Simulation summary

V (Im-3m), Hf substituting for V, 1 in 32 | PBE | lattice parameter a: 3.015 Å | mean dopant–neighbour distance over the 8 closest atoms: 2.724 Å | ΔV_atom/V_atom: 1.935 %
tetragonal Hf3TiC2N2 (P4mm, No. 99), neutral point defect C_N (next to 5 Hf and 1 Ti), 32-atom cell | PBE | average nearest-neighbor outward relaxation at the defect site: -0.019 Å | largest host-atom relaxation distance: 0.050 Å
PdSn4 (Ccce), (001) surface, 9.6 Å film | PBEsol (remark: doubtful: the cells may differ in a second way, such as a distortion that only some of them made, so their differences needn't come from the stated change) | separation of the film's two opposite outermost atomic planes: 8.559 Å
rhombohedral Al2AsSb (R3m, No. 160), (11-20) slab, 8.4 Å film | PBEsol | electron affinity (EA): 4.29 eV
tetragonal YSc4N5 (I4/m, No. 87), (110) slab, 20.4 Å film | PBEsol | electron affinity (EA): 3.79 eV
monoclinic Na2TaNbO6 (C2, No. 5), neutral point defect Nb_i, 30-atom cell, from the pure elements | PBEsol | formation enthalpy: 3.31 eV
AuCuSn2 (P-6m2) | r2SCAN | electronic density of states near the Fermi level (within about 0.2 eV): 0.328 states/eV per atom
tetragonal Ti2ZrCN2 (I4mm, No. 107), (110) slab, 6.6 Å film | r2SCAN | vacuum work function: 2.86 eV
monoclinic VNi3Te8 (C2/m, No. 12), atomically thin sheet, 1 layer | r2SCAN+rVV10 | net magnetization: 0.16 μ_B/atom
NiCuAl (P3m1), neutral Ni-on-Cu antisite, 27-atom cell | PBEsol | average nearest-neighbor outward relaxation at the defect site: -0.014 Å | largest host-atom relaxation distance: 0.029 Å
PtSn4 (Ccce) | PBEsol (remark: doubtful: it includes the strain energy of another functional's geometry) | heat of formation: -0.31 eV per atom
W3GeSi5 (Fmm2), In substituting for Si (next to 1 Ge, 4 Si and 5 W), 6.67% In | r2SCAN | lattice parameter a: 4.597 Å | lattice parameter b: 13.79 Å | unit-cell edge length c: 7.962 Å | mean dopant–neighbour distance over the 10 closest atoms: 2.718 Å | ΔV_atom/V_atom: 2.475 %
trigonal TaWMo2N4 (P3m1, No. 156), neutral point defect Mo_Ta, 32-atom cell | PBEsol | average nearest-neighbor outward relaxation at the defect site: -0.010 Å | largest host-atom relaxation distance: 0.018 Å
YMnAs2 (P4/nmm), (100) surface, 5.8 Å film | r2SCAN (remark: doubtful) | vacuum work function: 3.90 eV
tetragonal GaAl4P5 (I-4, No. 82), (100) slab, 8.7 Å film | SevenNet-0 (machine-learned potential) | surface energy γ: 1.32 J/m2
wurtzite cadmium monosulfide (P63mc, No. 186) | MACE-MPA-0 (machine-learned potential) | volume per atom: 26.3 Å^3/atom; vs measured: volume = 25.12 Å³/atom (diffraction)